Simulation summary

Calculations on ZnMnS₂ (space group P3m1) with PBE yield a highest spin magnetic moment among all atomic sites of 4.239 Bohr magnetons. With PBE, we obtain for TiTa (space group R-3m) (remark: doubtful: it includes the strain energy of another functional's geometry) a relative energy vs. the P-3m1 polymorph of -12.57 meV/atom. With PBEsol, we obtain for rutile VO₂ (+3% uniaxial strain along [100]) a lattice parameter c of 2.793 angstrom, a mass density of 4.746 g/cc, a mean NN distance of 1.906 angstrom, a shortest V–neighbor distance in the first coordination shell of 1.906 angstrom, a distance from V to its farthest first-shell neighbor of 1.932 angstrom and a mean transverse normal strain of -1.222 %. In the lab, unstrained VO2 (tetragonal VO2(R), P42/mnm) shows a = 4.554, c = 2.856 Å (above the 68 C transition). In the lab, unstrained VO2 (tetragonal, P42/mnm) shows a density of 4.65 g/cm³ (theoretical density). With WC, we obtain for Li₂TiMoO₆ (space group P4/mmm) (at 20 GPa) a computed VBM–CBM gap of 0.00 eV. With PET-OMat-S (machine-learned potential), we obtain for Tl₂LiInCl₆ (space group P4/mmm) a modulus of rigidity (Hill average) of 9.07 GPa, a Hill-averaged Young's modulus of 23.57 GPa, a c11 of 52.45 GPa, a c12 of 13.81 GPa, a c13 of 9.40 GPa and a c33 of 22.39 GPa. With LDA, we obtain for rutile NiF₂ (space group P4₂/mnm) (+2% biaxial strain in the (001) plane) (remark: doubtful; without LO-TO splitting) a highest optical phonon frequency at Γ of 430 1/cm. With PBEsol, we obtain for SnSi₂O₆ (space group C2) (-1.5% biaxial strain in the (001) plane) (remark: doubtful) a hole effective mass m_h* harmonically averaged over directions of 3.158 m₀. With r2SCAN, we obtain for a freestanding sheet of ScTeCl an EA of 4.90 eV. Calculations on δ′-Ti₂N (-1% biaxial strain in the (100) plane) with PBE yield a DOS within ~0.2 eV of E_F of 0.424 states/eV per atom. Calculations on α-cristobalite SiO₂ (space group P4₁2₁2) (-1.5% uniaxial strain along [001]) with PW91 yield a computed lowest direct bandgap of 5.594 eV. Experiment gives unstrained SiO2 (P42/mnm) an optical gap of 8.75 eV (single crystal, 290 K, optical absorption threshold). With GFN1-xTB (tight binding), we obtain for zinc-blende InP (space group F-43m) (+1% biaxial strain in the (001) plane) a strain energy E_s of 1.261 meV/atom and an average in-plane stress (tensile positive) of 0.759 GPa. With PBEsol, we obtain for Ti₂N₂O (space group I4/mmm) (remark: doubtful) a static dielectric constant κ of 32.7. Calculations on ZrV₃N₄ (space group Pm-3m) (on the lattice of Hf3ZrN4) with MACE-MPA-0 (machine-learned potential) yield a longitudinal wave velocity of the polycrystalline aggregate of 5.388 km s⁻¹, a polycrystalline transverse sound velocity of 2.876 km s⁻¹ and a Debye temperature Θ_D from the average sound velocity of 420.2 K. With rev-vdW-DF2, we obtain for Si₄C₃Ge (space group Pmm2) (at 8 GPa) an average volume per atom of 12.6 Å³ per atom. With r2SCAN, we obtain for Zn2SiGeP4 (space group Pc) (+2.4% biaxial strain in the (010) plane) an average volume per atom of 20.1 Å³ per atom. Calculations on zinc-blende CdSe (space group F-43m) with B3LYP yield a computed VBM–CBM gap of 1.56 eV. Experiment gives CdSe (F-43m) a band gap of 1.7 eV (zincblende, 300 K). With PBE, we obtain for MnO₂ (space group P4₂nm) a highest spin magnetic moment among all atomic sites of 2.511 Bohr magnetons. When MnO2 (rutile, P42/mnm) is measured, the ordered moment is 2.34 μB (for Mn, neutron scattering). With PBE, we obtain for Pb2WO5 (space group C2/m) a computed lowest direct bandgap of 3.230 eV. Experimentally, Pb2WO5 (C2/c) has a band gap of 3.4 eV (powder, UV/Vis reflectance edge). With PBE, we obtain for LuScTa₂O₈ (space group P2) (+0.75% uniaxial strain along [001]) a hole effective mass m_h* harmonically averaged over directions of 2.323 m₀, a strain energy E_s of 0.384 meV/atom and a stress along the uniaxial loading direction (positive for tension) of 1.498 GPa. With PBE+U, we obtain for BiCrSnO₅ (space group C2/m) an average volume per atom of 15.6 Å³ per atom. Calculations on GaScO₃ (space group Cm) with PBEsol (remark: doubtful) yield a hole effective mass m_h* harmonically averaged over directions of 2.048 m₀. Calculations on CsGeClI₂ (space group Pmmm) with PET-OMAD-S (machine-learned potential) yield a modulus of rigidity (Hill average) of 10.47 GPa, a Hill-averaged Young's modulus of 26.90 GPa, a Poisson's ratio (Voigt–Reuss–Hill average) of 0.284, a longitudinal wave velocity of the polycrystalline aggregate of 2.758 km s⁻¹, a polycrystalline transverse sound velocity of 1.515 km s⁻¹ and a Debye temperature Θ_D from the average sound velocity of 152.3 K. With PBEsol, we obtain for ordered Ge₀.₅Si₀.₅O₂ (space group P2₁) (+3% uniaxial strain along [100]) a CBM effective mass of 0.57 m₀. With PBEsol, we obtain for Sn₄SSe₂Te (space group Pmm2) an E_form of -0.38 eV/atom.